DFT results

SevenNet-l3i5 (machine-learned potential) predicts that C [R-3] has an atomic volume of 5.7 Å3/atom. Measurements on C (Fd-3m) find a volume of 5.67 Å³/atom (283 K, diffraction).
PBE+D3(BJ) gives Sb2Se2Te [R-3m] an atomic volume of 27.9 Å3/atom. When Sb2Se2Te (R3m) is measured, the volume is 28.79 Å³/atom (diffraction).